{"formula": "Mo1 Se4 V1", "case": "two-dimensional crystal, in the MoVS4 lattice", "xc": "PBEsol", "density of states within about 0.2 eV of the Fermi level [states/eV per atom]": 0.619}
{"formula": "ordered Mg0.2Cd0.4Zn0.4S", "sg": "R3m, no. 160", "xc": "mBJ", "hole mass (harmonic mean over directions) [m_e]": 0.739}
{"formula": "ordered FeSn0.25Si0.75", "sg": "R3, no. 146", "xc": "PET-OMat-S (machine-learned potential)", "volume [Å³/atom]": 12.4}
{"formula": "thiospinel CuIr2S4", "sg": "Fd-3m, no. 227", "case": "-4.5% equibiaxial strain in (001)", "xc": "PET-OMAD-S (machine-learned potential)", "volume [Å³/atom]": 15.9, "expt.": "unstrained CuIr2S4 (Fd-3m): volume 17.05 Å³/atom (295 K, diffraction)"}
{"formula": "Mg2CaCl6", "sg": "C2/m", "xc": "HSE06@PBE", "computed smallest direct gap [eV]": 6.643}
{"formula": "Ni1 Ru1 Si4", "sg": "P4/mmm, no. 123", "xc": "r2SCAN", "remark": "doubtful: it includes the strain energy of another functional's geometry", "formation energy [eV/atom]": -0.34}
{"formula": "ordered Sn0.5Ge0.5S", "sg": "Cc, no. 9", "xc": "r²SCAN+rVV10", "mean electron effective mass [m_e]": 0.24}
{"formula": "Sn1 Te8 Ti1 Zr2", "sg": "P2/m, no. 10", "case": "uniaxial strain ε = +3% along [100]", "xc": "PBE+D3(BJ)", "lattice constant a [Å]": 6.590, "lattice constant b [Å]": 7.882, "lattice constant c [Å]": 6.762, "density [g/cm³]": 6.477, "mean distance to the nearest neighbour [Å]": 2.822, "shortest distance from Te to its first shell of neighbours [Å]": 2.748}
{"formula": "Pb1 S3 Zr1", "sg": "Pnma, no. 62", "case": "-1.2% equibiaxial strain in (010)", "xc": "LDA", "computed smallest direct gap [eV]": 1.164}
{"formula": "Cd2 Te3 Zn1", "sg": "Imm2, no. 44", "xc": "r2SCAN", "volume [Å³/atom]": 32.9}
{"formula": "Co1 Cu2 Ni2", "sg": "R-3m, no. 166", "case": "-1.5% equibiaxial strain in (0001), other strain components zero", "xc": "EAM (force field)", "energy relative to the unstrained cell [meV/atom]": 6.177, "mean in-plane stress, positive in tension [GPa]": -6.056}
{"formula": "ordered Si1.5Ge1.5N4", "sg": "Pm, no. 6", "xc": "mBJ", "mean electron effective mass [m_e]": 0.39}